Calculated properties

Q: What does vdW-DF-cx give for CdSb (cadmium monoantimonide) (#61)?
A: The V/N is 29.1 Å3/atom.
When it is measured, the volume is 28.46 Å³/atom (diffraction).

Q: What does GGA-PBE give for TiCoSi (#62)?
A: The V/N is 13.0 Å3/atom.

Q: What does PET-OMat-S (machine-learned potential) give for K4NaAgCl6 (Cmmm)?
A: The V/N is 29.3 Å3/atom.

Task: estimate the MACE-MPA-0 (machine-learned potential) result for zincblende cuprous iodide.
Answer: V/N 28.2 Å3/atom
When it is measured, the volume is 29.08 Å³/atom (diffraction).

Task: estimate the GGA-PBEsol result for TiMo3N4 (#187).
Answer: V/N 9.7 Å3/atom

Q: What does MACE-MPA-0 (machine-learned potential) give for BaSrNb2O6 (#123)?
A: The V/N is 13.9 Å3/atom.

Task: estimate the r²SCAN+D3(BJ) result for AsP3 (#166).
Answer: V/N 17.6 Å3/atom

Q: What does GGA-PBE give for Gd2LuScO6 (#14)?
A: The V/N is 13.4 Å3/atom.